W3MoSe4Te4 (space group Pmm2), +1.5% biaxial strain in the (010) plane; PBE+D3(BJ); average volume per atom: 22.7 Å^3/atom
MoZrN2 (space group P-6m2); LDA; average volume per atom: 10.6 Å^3/atom
YGaSb2 (space group C2221); PBEsol; average volume per atom: 24.6 Å^3/atom
IrIn intermetallic (space group Pm-3m, #221), under biaxial strain of +3% in the (001) plane; PET-OMat-S (machine-learned potential); average volume per atom: 17.6 Å^3/atom
Cl (space group Cmce, #64); PBE+D3(BJ); average volume per atom: 28.9 Å^3/atom; vs experiment: volume 28.35 Å³/atom (100 K, diffraction)
Hg4SSeTe2 (space group R3m); Stillinger-Weber (force field); average volume per atom: 29.9 Å^3/atom
tetragonal perovskite BaTiO3, under biaxial strain of +0.8% in the (110) plane; r2SCAN; average volume per atom: 13.1 Å^3/atom; vs experiment: unstrained BaTiO3 (P4mm): volume 12.81 Å³/atom (298 K, diffraction)
Sn4SeTe3 (space group R-3m); PET-MAD-S 1.6 (machine-learned potential); average volume per atom: 31.2 Å^3/atom
GeBiSb3Te7 (space group P3m1, #156); rev-vdW-DF2; average volume per atom: 32.1 Å^3/atom
Fe4CdB4Pb (space group Cmmm, #65), pressurized to 4 GPa; PBE; average volume per atom: 10.8 Å^3/atom
Zn2PH (space group P-6m2, #187), pressurized to 6 GPa; r2SCAN; average volume per atom: 14.9 Å^3/atom
niobium copper silicide Nb5Cu4Si4 (space group I4/m, #87), under biaxial strain of +1% in the (001) plane; MACE-MPA-0 (machine-learned potential); average volume per atom: 14.6 Å^3/atom; vs experiment: unstrained Nb5Cu4Si4 (I4/m): volume 14.38 Å³/atom (diffraction)
PF4I (space group P4/nmm); LDA; average volume per atom: 17.3 Å^3/atom
tin oxide SnO2 (space group C2/c, #15); r2SCAN; average volume per atom: 16.2 Å^3/atom; vs experiment: SnO2 (P42/mnm): volume 11.97 Å³/atom (diffraction)
SnSiC2 (space group P-6m2, #187); rev-vdW-DF2; average volume per atom: 17.0 Å^3/atom
rhombohedral Bi (space group R-3m, #166), pressurized to 1.5 GPa; PW91; average volume per atom: 35.4 Å^3/atom; vs experiment: Bi (R-3m) at ambient pressure: volume 35.39 Å³/atom (diffraction)
zinc blende CuO; SevenNet-l3i5 (machine-learned potential); average volume per atom: 11.7 Å^3/atom; vs experiment: CuO (C2/c): volume 10.11 Å³/atom (diffraction)
α-Hf, uniaxial strain ∥ [11-20]: -1%; PET-OMAD-S (machine-learned potential); average volume per atom: 21.6 Å^3/atom; vs experiment: unstrained Hf (P63/mmc): volume 22.35 Å³/atom (diffraction)
Mg3SnSe2Te2 (space group Pmmm, #47); PBEsol; average volume per atom: 24.8 Å^3/atom
InAlN2 (space group R-3m); vdW-DF-cx; average volume per atom: 10.5 Å^3/atom
SnSi4C5 (space group R3m, #160); PBEsol; average volume per atom: 11.4 Å^3/atom
titanium tantalum silicide TiTaSi4 (space group P2_1/m, #11), under biaxial strain of +1% in the (001) plane; LDA; average volume per atom: 14.3 Å^3/atom
cubic perovskite SrTiO3, uniaxial strain ∥ [111]: +1.5%; rev-vdW-DF2; average volume per atom: 12.2 Å^3/atom; vs experiment: unstrained SrTiO3 (Pm-3m): volume 11.85 Å³/atom (diffraction)
titanium niobium carbide TiNbC (space group P3m1, #156), under biaxial strain of -1% in the (0001) plane; PET-OMAD-S (machine-learned potential); average volume per atom: 13.1 Å^3/atom